Pb2SnTiO6 (space group P4mm) was studied in PBEsol, where its hole mass (harmonic mean over directions) equals 0.577 m_e, its shear modulus (Hill average) equals 53.13 GPa, its Young's modulus (Hill average) equals 139.0 GPa and its energy relative to the P21/c structure equals -9.13 meV/atom.
Within r2SCAN, C2 Si1 Ti1 (space group Cm) (at p = 6 GPa) is found to have a volume of 11 Å³ per atom.
Within MACE-MPA-0 (machine-learned potential), titanium nitride (space group Fm-3m) (in the unit cell of HfN) is found to have a shear modulus (Hill average) of 82.73 GPa, a Young's modulus (Hill average) of 201.1 GPa, an elastic constant C11 of 188.3 GPa, an elastic constant C12 of 82.46 GPa, an elastic constant C44 of 111.6 GPa and a Poisson's ratio (Hill average) of 0.215. In experiments on unstrained TiN (cubic, Fm-3m), the shear modulus is 192 GPa, the Young's modulus is 370 GPa and the Poisson's ratio is 0.19.
ruthenium aluminide (space group P213) was studied in LDA, where its density of states within about 0.2 eV of the Fermi level equals 0.739 states/eV per atom, its shear modulus (Hill average) equals 87.51 GPa, its Young's modulus (Hill average) equals 231.2 GPa, its elastic constant C11 equals 310.7 GPa, its elastic constant C12 equals 167.2 GPa and its elastic constant C44 equals 99.96 GPa. As measured, RuAl (Pm-3m) has a shear modulus of 106 GPa (polycrystal, experimental column of Table 8) and a Young's modulus of 271 GPa (polycrystal, experimental column of Table 8).